Calculated properties

* cubic NiSi$_2$ (No. 225), ε$_{biax}$ = -1.5% in the (001) plane: GFN1-xTB (tight binding) (remark: without LO-TO splitting) highest Γ-point phonon frequency 204 cm-1
* cubic perovskite MoCaO$_3$, 6 GPa: PBEsol atomic volume 11.7 Å³ per atom [expt.: MoCaO3 (Pnma) at ambient pressure: volume = 11.84 Å³/atom (diffraction)]
* hexagonal Ti$_3$SeS$_2$ (No. 187): GFN1-xTB (tight binding) average DOS within approximately ±0.2 eV of the Fermi level 2.541 states/eV per atom, G$_H$ 39.41 GPa, polycrystalline Young's modulus (Hill) 102.0 GPa, elastic stiffness c11 113.4 GPa, elastic stiffness c12 41.43 GPa, elastic stiffness c13 73.07 GPa
* orthorhombic ordered Si$_{0.125}$Ge$_{0.875}$ (No. 25), ε$_{biax}$ = -1% in the (100) plane: PBE0 calculated direct band gap 1.529 eV
* monoclinic Al$_2$GaScN$_4$ (No. 6), ε$_{biax}$ = +4.5% in the (010) plane: PBEsol lowest Γ-point phonon frequency excluding acoustic modes (imaginary reported as negative) 139.4 cm-1, relative permittivity ε$_r$ (electronic contribution, averaged over directions) 5.770, direction-averaged n(0) 2.402
* rhombohedral YbNaSe$_2$ (No. 166), -2% strain applied along the [1$\bar{1}$00] axis: PBE unit-cell parameter a 4.022 Å, c-axis lattice parameter 21.10 Å, density 5.893 g/cm^3, mean nearest-neighbor separation 2.864 Å, min. Yb–1NN distance 2.815 Å, maximum distance from Yb to its first-shell neighbors 2.835 Å [expt.: unstrained YbNaSe2 (R-3m): a = 4.057 Å (single crystal, 298 K, single-crystal X-ray diffraction)]
* orthorhombic TiSnPb$_2$O$_6$ (No. 25): SevenNet-0 (machine-learned potential) (remark: without LO-TO splitting) highest Γ-point phonon frequency 773 cm-1
* orthorhombic MoTi (No. 65): LDA lowest Γ-point phonon frequency excluding acoustic modes (imaginary reported as negative) 184.5 cm-1